DFT results

Calculations on orthorhombic NbW₃S₄Se₄ [Imm2, #44] ([001] axis strained uniaxially by +3%) with OFR2 yield a calculated Eg of 0.00 eV.
With LDA, we obtain for cubic Co (cobalt) [Fm3̄m, #225] a mean atomic volume of 10.1 Å^3/atom. In the lab, it shows a volume of 11.13 Å³/atom (291 K, diffraction).
With SOGGA11, we obtain for tetragonal Sn₅SSe₃Te [I4mm, #107] (uniaxial ε_[001] = +2%, ε⊥ = 0) an energy difference ΔE with respect to the unstrained lattice of 4.859 meV/atom and a σ_uniaxial (tensile > 0) of 3.085 GPa.
With r2SCAN, we obtain for rhombohedral Fe₇Re₆ [R3̄m, #166] (remark: doubtful: it includes the strain energy of another functional's geometry) a formation enthalpy of 0.14 eV atom⁻¹.
Calculations on NiPdAuZn3 [I4/mmm] (+1.5% biaxial strain in the (110) plane) with HSE06 yield a mean atomic volume of 14.2 Å^3/atom.
Calculations on Pd2Ni3GeSi3 [Amm2] (+2.4% shear strain between [010] and [100]) with TASK (remark: doubtful) yield a near-Fermi-level density of states (DOS, window half-width ≈ 0.2 eV) of 0.306 states/eV per atom.
With PBEsol, we obtain for rhombohedral La₂NiVO₆ [R3̄, #148] (under an applied pressure of 4.5 GPa) a mean atomic volume of 11.3 Å^3/atom.
With r2SCAN, we obtain for orthorhombic CSi₄ [Imm2, #44] (+1.5% (001) biaxial strain) a longest C bond length in the first coordination shell of 2.046 Å and a perpendicular strain ε⊥ along the (001) normal of -1.064 %.